Calculated properties

## Hf3Pt2SSe9 in P3m1
r²SCAN+rVV10 results
hole mass (harmonic mean over directions): 0.810 m_e

## Mg3Sn3S4Se2 in P3m1
DFT (PBEsol) results
density of states within about 0.4 eV of the Fermi level: 0.111 states/eV per atom
shear modulus (Hill average): 30.19 GPa
Young's modulus (Hill average): 78.03 GPa
elastic constant C11: 90.74 GPa
elastic constant C12: 34.03 GPa
elastic constant C13: 53.96 GPa

## ZrGeO4 in I41/amd, +1% biaxial strain in the (001) plane, other dimensions held
HSE06 hybrid DFT results
calculated band gap: 6.20 eV

## InRuZnZr in F-43m
PBEsol+DMFT results
calculated band gap: 0.00 eV

## Hf2N6NbTi3 in P-3m1
DFT (PBEsol) results
lowest optical phonon at the zone centre (negative if imaginary): 84.62 cm⁻¹

## SrMgTaPt2 in I-4m2
HSE12s results
density of states within about 0.2 eV of the Fermi level: 0.846 states/eV per atom

## ordered W0.5Mo0.5Al in Pm, constrained to the WMoNi2 lattice
r2SCAN meta-GGA results
density of states within about 0.2 eV of the Fermi level: 0.415 states/eV per atom
Drude plasma energy (mean over directions): 5.711 eV
resistivity times mean free path, ρλ (mean over directions): 9.915 10⁻¹⁶ Ω m²

## CdCl8HgPdRb2 in Cm
r²SCAN+D3(BJ)-ATM results
calculated band gap: 2.00 eV

## F4MgTl2 in I4/mmm
HSE06 hybrid DFT results
volume: 17.0 Å³/atom

## half-Heusler AsIrTi
OFR2 results
calculated band gap: 0.96 eV

## AgCuHfTi in P4mm
mBEEF results
formation energy: -0.13 eV/atom

## Li3O4Re in I-42m
DFT (PBEsol) results
remark: doubtful
mean electronic relative permittivity: 6.528
long-wavelength refractive index (mean over directions): 2.555

## BiCaIn4Sb in Cm
r2SCAN meta-GGA results
remark: doubtful: it relaxed to a cell whose proportions differ from the given one's by over 8%
formation energy: -0.22 eV/atom

## CsRbSe in P4_2/mmc
DFT (PBEsol) results
bulk modulus: 14 GPa

## Ba2Zn3 in C2/m
DFT (PBEsol) results
density of states within about 0.4 eV of the Fermi level: 0.685 states/eV per atom

## HfS4Se4Sn2Ti in P1
r²SCAN+D3(BJ) results
mean distance from Hf to its 6 nearest neighbours: 2.613 Å

## Ag2Br6GeSn in R3, uniaxially strained by -1.5% along [0001]
r2SCAN meta-GGA results
lowest optical phonon at the zone centre (negative if imaginary): 26.40 cm⁻¹

## S2Se4Ti3 in P-3m1
r2SCAN meta-GGA results
density of states within about 0.2 eV of the Fermi level: 0.230 states/eV per atom

## Rb2KTcO4 in I-4
DFT (PBEsol) results
volume: 19.9 Å³/atom

## SiTa2 in P6_3/mmc
DFT (PBEsol) results
density of states within about 0.2 eV of the Fermi level: 0.729 states/eV per atom
Drude plasma energy (mean over directions): 5.019 eV
Drude plasma energy (in the basal plane): 4.931 eV
Drude plasma energy (along c): 5.192 eV
resistivity times mean free path, ρλ (mean over directions): 9.730 10⁻¹⁶ Ω m²
resistivity times mean free path, ρλ (in the basal plane): 9.440 10⁻¹⁶ Ω m²

## Al2Co3V in P4/mmm
SevenNet-0 (machine-learned potential) results
remark: without LO-TO splitting
highest zone-center phonon frequency: 351 cm-1

## CuInSe2 in P3m1
r2SCAN meta-GGA results
remark: without LO-TO splitting
highest zone-center phonon frequency: 231 cm-1
experimental value: CuInSe2 (I-42d): highest zone-centre phonon 212 cm⁻¹ (unpolarised far-infrared reflectivity)

## Rh2TaZn in I4/mmm
PET-OMAD-S (machine-learned potential) results
shear modulus (Hill average): 89.11 GPa
Young's modulus (Hill average): 236.3 GPa
elastic constant C11: 301.6 GPa
elastic constant C12: 169.7 GPa
elastic constant C13: 198.0 GPa
elastic constant C33: 308.2 GPa

## GeMoSi in P-62m
PET-OMat-S (machine-learned potential) results
formation energy: 0.11 eV/atom

## In2RhY in Cmcm
CHGNet 0.3.0 (machine-learned potential) results
volume: 22.2 Å³/atom

## HfO4Zn2 in Imma
HISS results
remark: without LO-TO splitting
highest zone-center phonon frequency: 710 cm-1

## AgSc in Cmcm
HSE06 hybrid DFT results
density of states within about 0.2 eV of the Fermi level: 0.472 states/eV per atom
mean Fermi velocity: 3.468 10⁵ m/s

## CdCu2PbSe2Te2 in Fmm2, at a pressure of 2 GPa
MS-PBEl results
density of states within about 0.2 eV of the Fermi level: 0.220 states/eV per atom

## GaInAl2O6 in P-3m1
HSE06 hybrid DFT results
formation energy: -2.41 eV/atom

## Rh4RuTi5 in P4/mmm
HSE06 hybrid DFT results
calculated band gap: 0.00 eV

## Mn8N in Fm-3m
r2SCAN meta-GGA results
lattice constant a: 7.906 Å
density: 6.095 g/cm³
mean distance to the nearest neighbour: 2.179 Å

## Ga2In2S3Se in P3m1, at a pressure of 4.5 GPa
PBEsol+D3(BJ) results
volume: 21.2 Å³/atom